| Compound | Space group | System | Method | Remark | Result | expt. |
|---|---|---|---|---|---|---|
| VRh | P2/m | - | vdW-DF3-opt2 | - | volume 13.4 Å³ per atom | VRh (P4/mmm): volume 13.58 Å³/atom (diffraction) |
| Mg₂Y₃Zn | P3̄m1 | - | optB86b-vdW | - | volume 25.1 Å³ per atom | - |
| TiZrSnS₆ | Cm | ε_biax = +1.6% in the (001) plane | MACE-MPA-0+D3(BJ) (machine-learned potential) | - | lowest optical phonon at the zone centre (negative if imaginary) -82.72 cm⁻¹ | - |
| HgSc₂Se₄ | P4̄2m | - | r2SCAN | - | lowest optical phonon at the zone centre (negative if imaginary) 26.37 cm⁻¹ | - |
| ZrS₂Br₂ | C2/m | - | HSE06+D3 | - | calculated band gap 2.40 eV | - |
| BeHgCdTe₃ | Imm2 | - | PBEsol | - | lowest optical phonon at the zone centre (negative if imaginary) 24.67 cm⁻¹ | - |
| Ag₅AuIn₂ | I4/mmm | - | PBEsol | without LO-TO splitting | top optical phonon 166 cm⁻¹ | - |
| Ag₂GeS₃ | Cmc2₁ | - | HSE06 | - | energy of formation -0.32 eV per atom | formation enthalpy -198 kJ/mol (298 K, EMF) |